## BNbO4 (F-43m), +1% biaxial strain parallel to (001)
SevenNet-0 (machine-learned potential) results
average volume per atom: 18.8 Å³/atom
experimental value: unstrained BNbO4 (I41/amd): volume = 8.81 Å³/atom (diffraction)

## InZn (Fd-3m)
LDA results
average volume per atom: 19.7 Å³/atom